DFT results

- zircon-type LuAsO4: PET-OMAD-S (machine-learned potential) mean atomic volume 13.1 A^3/atom [experimental value: volume 12.53 Å³/atom (diffraction)]
- Sr6SnPbO2 [Fm-3m, #225]: r2SCAN meta-GGA (remark: doubtful: it includes the strain energy of another functional's geometry) excess enthalpy over a mechanical mixture of Pm-3m Sr3PbO and Pm-3m Sr3SnO 0.172 meV/atom
- LaCu2 [P6/mmm], +2.4% uniaxial strain along [0001]: DFT (PBEsol) mean lateral strain ε_lat -0.636 %
- LiAuSn [P63/mmc, #194]: r2SCAN meta-GGA mean atomic volume 19.4 A^3/atom [experimental value: volume 19.01 Å³/atom (diffraction)]